Calculated properties

## tetragonal NaAgZnSnS₄ (I4̄, No. 82)
HSE06 hybrid DFT results
volume: 24.0 Å³ per atom

## cubic Li₂O (Fm3̄m, No. 225), Cd replacing Li (Cd_Li), dopant: Cd, 6.25%
revM11 results
remark: doubtful
calculated widest gap near the Fermi level: 5.302 eV
measured: undoped Li2O (Fm-3m): band gap = 8.0 eV